How well do first-principles methods describe Na3B6O10Cl (P212121)?

Volume: calculated: DFT-r2SCAN 11.79 Å³/atom | lab: 11.83 Å³/atom (296 K, diffraction)